Computed values

According to HSE06, samarium magnesium palladium oxide (Sm2MgPdO6) (P2_1/c, No. 14) (remark: 4f levels left out) has a calculated E_gap of 3.42 eV.

At the HSE06 level, Na6Sr18InRu5O36 (P-3, No. 147) shows a calculated E_gap of 0.00 eV.

At the HSE06 with spin-orbit coupling level, palladium selenide (PdSe) (P4_2/m, No. 84) shows a calculated E_gap of 0.28 eV. Measurements on it find a band gap of 0.2 eV (thermal gap).

According to HSE06, strontium zinc oxide (SrZn7O8) (P3m1, No. 156) has a calculated E_gap of 2.68 eV.

According to DD-r²SCANH with spin-orbit coupling, ilmenite ZnSnO3 has a calculated E_gap of 4.39 eV. Measurements on it find a band gap of 3.7 eV (powder, optical absorption).

At the HSE06 level, RbBS2 (R-3c, No. 167) shows a calculated E_gap of 3.86 eV.

According to r2SCAN, AgCuHgSnTe4 (I-4, No. 82) has a calculated E_gap of 0.00 eV.

At the HSE06 level, lanthanum iridium oxide (La3IrO7) (Cmcm, No. 63) shows a calculated E_gap of 1.38 eV.